DFT results

Task: estimate the r²SCAN result for AlCo3Ge2 (space group #191) (lattice parameters set to SnCo3Ge2 values).
Answer: DOS within ~0.2 eV of EF 0.681 states/eV per atom, DOS spin polarization near EF -50.50 % and largest on-site spin moment 0.170 μ_B

Q: What does r²SCAN give for Rb4AlGa3Si2Ge2 (space group #44) (+2.4% strain along [001], no Poisson relaxation)?
A: The E_strain is 5.329 meV per atom and the uniaxial stress (tension positive) is 2.322 GPa.

Task: estimate the r2SCAN+D3(BJ) result for SnPtS2Se2 (space group #12) (+0.8% [001] uniaxial strain) (remark: without LO-TO splitting).
Answer: highest phonon wavenumber at q = 0 (without LO–TO splitting) 324 cm-1

Task: estimate the WC result for Na3TeF (space group #221) (external pressure of 2 GPa).
Answer: computed minimum direct band gap 2.684 eV

Q: What does PET-OMat-S (machine-learned potential) give for Sn2Si2Ge (space group R3m) (-1.6% uniaxial strain along [0001])?
A: The lowest optical-branch frequency at the BZ center (negative for an imaginary mode) is 35.36 cm-1.

Task: estimate the HSE06 result for La2PtGe (space group #38).
Answer: compression modulus 73 GPa

Q: What does r²SCAN give for B19 MoIr (space group #51)?
A: The bulk resistivity at room temperature is 11.5 μΩ·cm.

Task: estimate the MACE-MPA-0 (machine-learned potential) result for Ag4Pd4Ge (space group #139).
Answer: V/N 16.5 Å³/atom

Q: What does r2SCAN+SOC give for Mg4IrCu (space group #97) (external pressure of 2.5 GPa)?
A: The V/N is 17.4 Å³/atom.

Task: estimate the rMS-RPBEl result for YMoPb (space group P4/nmm).
Answer: V/N 23.2 Å³/atom

Q: What does SevenNet-l3i5 (machine-learned potential) give for Al2B2AsP3 (space group Pm) (remark: without LO-TO splitting)?
A: The highest phonon wavenumber at q = 0 (without LO–TO splitting) is 678 cm-1.

Q: What does HSE06 give for Hf3RuGa2 (space group #123)?
A: The computed E_gap is 0.00 eV.

Q: What does HSE06 give for Cs2SiAs2 (space group Ibam)?
A: The formation energy is -0.54 eV/atom.

Task: estimate the r²SCAN result for beta-CoGa (+1% [001] uniaxial strain) (remark: without LO-TO splitting).
Answer: highest phonon wavenumber at q = 0 (without LO–TO splitting) 246 cm-1

Q: What does MACE-MPA-0 (machine-learned potential) give for SiGe9 (space group Cm)?
A: The V/N is 23.0 Å³/atom.

Q: What does r²SCAN give for Ta3Ga (space group #223)?
A: The DOS within ~0.2 eV of EF is 1.328 states/eV per atom.

When Ga2O3 (corundum, R-3c) is measured, the highest zone-centre phonon is 686.7 cm⁻¹ (film, Raman scattering).
Task: estimate the GGA-PBEsol result for alpha-Ga2O3 (space group #167) (remark: without LO-TO splitting).
Answer: highest phonon wavenumber at q = 0 (without LO–TO splitting) 671 cm-1

Task: estimate the GGA-PBEsol result for K5AuBi2 (space group #166).
Answer: formation energy -0.40 eV/atom

Task: estimate the HSE06 result for Hg2SnSiAs4 (space group I-42m).
Answer: c33 91.97 GPa, c44 39.77 GPa, Poisson's ratio (Voigt–Reuss–Hill average) 0.292, aggregate compressional wave velocity VP 3.883 km s⁻¹, aggregate shear-wave velocity VS 2.106 km s⁻¹ and θD from the mean sound velocity 235.6 K

Task: estimate the TM result for Rb2HfF4Cl2 (space group #12).
Answer: V/N 20.9 Å³/atom

Q: What does optB86b-vdW give for CaY2Cu2Au (space group #107)?
A: The DOS within ~0.4 eV of EF is 0.662 states/eV per atom.

Q: What does r²SCAN give for Hf2Au2CuZnAl2 (space group #115)?
A: The V/N is 16.7 Å³/atom.

Q: What does r²SCAN give for GdCuMnGe2 (space group I-4m2)?
A: The net magnetization is 2.18 Bohr magnetons per atom.

As measured, unstrained WS2 (3R, R3m) has an optical gap of 2.07 eV.
Q: What does r2SCAN0 give for 3R-WS2 (space group #160) (-0.5% [11-20] uniaxial strain)?
A: The computed E_gap is 2.33 eV.